Computed values

Within r²SCAN, CsAu3Se2 in No. 164 ((10-10) biaxial strain, ε = -0.75%) is found to have an energy difference ΔE with respect to the unstrained lattice of 0.155 meV per atom and a mean in-plane stress σ_∥ (positive = tensile) of -0.105 GPa.
In6GaAs7 in R3m was studied in SevenNet-0 (machine-learned potential), where its E_f equals -0.24 eV/atom.
Within GGA-PBE, trirutile zinc tantalate is found to have a calculated lowest direct bandgap of 2.853 eV. Measurements on ZnTa2O6 (Pbcn) find a band gap of 4.36 eV.
Within GGA-PBE, Ba2NbSnO6 in P4/mmm (+1.5% biaxial strain in the (001) plane) (remark: doubtful) is found to have an energy difference ΔE with respect to the unstrained lattice of 5.448 meV per atom.
Within RPBE, ordered In0.75Al0.25P in No. 115 is found to have a calculated E_g of 1.00 eV. Experiment gives In0.75Al0.25P (alloy, P63mc) a band gap of 2.05 eV (nanostructure, 300 K, cathodoluminescence).
LaYAl2O6 in No. 155 ((0001) biaxial strain, ε = +1.6%) was studied in GGA-PBEsol, where its lattice parameter along the a axis equals 5.400 Å, its unit cell dimension c equals 12.77 Å, its mass per unit volume equals 5.838 g/cm3, its mean distance to the closest neighbouring atom equals 2.004 Å, its shortest Y–neighbor distance in the first coordination shell equals 2.294 Å and its d_max from Y to its first coordination shell equals 2.294 Å.
tungsten phosphide (WP) in No. 62 (keeping the FeP lattice) was studied in AM05, where its electronic density of states near the Fermi level (within about 0.2 eV) equals 0.313 states/eV per atom.
HgClI in P-4m2 (+1.5% shear strain between [100] and [001]) was studied in HSE06@PBE, where its calculated lowest direct bandgap equals 1.647 eV.
Mg3NAs in No. 62 was studied in HSE06@PBE, where its calculated E_g equals 2.32 eV.
Within GGA-PBE, MnNiCl4 in Cmmm (+1.5% shear strain between [001] and [010]) is found to have a largest atomic spin magnetic moment of 4.175 Bohr magnetons, an energy difference ΔE with respect to the unstrained lattice of 0.336 meV per atom and a shearing stress (τ) of 0.345 GPa.
Within r²SCAN, PdSi in Pm-3m (at 1.5 GPa) is found to have an electronic density of states near the Fermi level (within about 0.2 eV) of 0.297 states/eV per atom and a mean Fermi speed of 9.926 10⁵ m/s.
Ta2O5 in Cm (+1.6% uniaxial strain along [001]) was studied in HSE06@PBE, where its calculated lowest direct bandgap equals 4.964 eV. Experimentally, unstrained Ta2O5 (Amm2) has a band gap of 4.0 eV (powder, diffuse reflectance).
Within GGA-PBE, B2 TiCu in Pm-3m (started as CsCl type) (remark: doubtful) is found to have an electronic density of states near the Fermi level (within about 0.2 eV) of 0.802 states/eV per atom and a spin polarization near E_F of -4.05 %.
LiPN2 in I-42d (-1.5% biaxial strain in the (001) plane, other dimensions held) was studied in GGA-PBE, where its mean distance to the closest neighbouring atom equals 1.750 Å, its shortest P–neighbor distance in the first coordination shell equals 1.646 Å and its d_max from P to its first coordination shell equals 1.646 Å.
In2NP in No. 187 was studied in r2SCAN+rVV10 (remark: doubtful), where its electronic density of states near the Fermi level (within about 0.2 eV) equals 0.134 states/eV per atom.
Within GGA-PBEsol, manganese sulfide (MnS) in No. 119 (-2.25% biaxial (001) strain at constant perpendicular cell length) is found to have a largest atomic spin magnetic moment of 3.795 Bohr magnetons. As measured, unstrained MnS (Fm-3m) has an ordered moment of 4.54 μB (for Mn, at 4.2 K, by neutron diffraction).
ZrNb5CN5 in No. 99 (-0.8% uniaxial deformation along [001]) was studied in GGA-PBEsol, where its electronic density of states near the Fermi level (within about 0.4 eV) equals 0.447 states/eV per atom and its σ_uniaxial (tensile > 0) equals -4.773 GPa.
TiPt2NiSi4 in No. 6 was studied in MACE-MPA-0 (machine-learned potential) (remark: without LO-TO splitting), where its highest optical phonon frequency at Γ equals 378 cm⁻¹.
ordered ZnTe0.25Se0.75 in No. 215 was studied in PET-OMAD-S (machine-learned potential), where its atomic volume equals 23.7 Å³ per atom.
Within revPBE, RuIr in No. 123 (shear strain of +2.25% between the [001] and [110] directions) is found to have a lowest Γ-point phonon frequency excluding acoustic modes (imaginary reported as negative) of 124.8 cm⁻¹.
Within GGA-PBE, VPt2Si3 in No. 26 is found to have an atomic volume of 14.5 Å³ per atom.
Within PW91, ScGaO3 in No. 161 is found to have a calculated lowest direct bandgap of 3.603 eV.
fcc cobalt was studied in LDA, where its atomic volume equals 10.0 Å³ per atom. As measured, it has a volume of 11.13 Å³/atom (diffraction).
ordered AlSb0.5P0.5 in No. 160 (Pm ordering, 50% unlike pairs) was studied in MACE-MPA-0 (machine-learned potential), where its atomic volume equals 24.7 Å³ per atom.
Within GGA-PBEsol, copper diphosphide (CuP2) in No. 14 (+1.6% uniaxial deformation along [010]) is found to have a lattice parameter along the a axis of 5.710 Å, a lattice parameter b of 4.840 Å, a unit cell dimension c of 7.388 Å, a mass per unit volume of 4.426 g/cm3, a mean distance to the closest neighbouring atom of 2.214 Å and a shortest Cu–neighbor distance in the first coordination shell of 2.241 Å. When CuP2 (P21/c) is measured, a = 5.8, b = 4.806, c = 7.526 Å (X-ray diffraction, on the paper's own axes). When unstrained CuP2 (CuP2 type, P21/c) is measured, the density is 4.2 g/cm³ (298 K).
Within WC, InAu3 in Fm-3m (remark: doubtful) is found to have a mean Fermi speed of 13.33 10⁵ m/s.
Pb2ZrTiO6 in Amm2 was studied in TPSS, where its calculated E_g equals 2.76 eV.
V2SbTe2 in No. 194 (keeping the Ni2SbTe2 lattice) was studied in r²SCAN, where its magnetic moment equals 0.69 Bohr magnetons per atom.
Within GGA-PBEsol, ScBiFe2O6 in P4/mmm is found to have a lattice parameter along the a axis of 5.286 Å, a unit cell dimension c of 3.723 Å, a mass per unit volume of 7.367 g/cm3 and a mean distance to the closest neighbouring atom of 2.016 Å.
ordered Sn0.25Ge0.75Se in No. 12 ((001) biaxial strain, ε = +1%) was studied in PET-OMat-S (machine-learned potential), where its atomic volume equals 24.4 Å³ per atom.
ordered Zr0.25Ti0.75Si in No. 6 was studied in PET-MAD-S 1.6 (machine-learned potential), where its lowest Γ-point phonon frequency excluding acoustic modes (imaginary reported as negative) equals 156.5 cm⁻¹.
ordered In0.5Al0.25Ga0.25P0.75As0.25 in No. 25 (pressurized to 2 GPa) was studied in GGA-PBE, where its d_max from In to its first coordination shell equals 2.609 Å and its volume strain ε_V equals -2.833 %.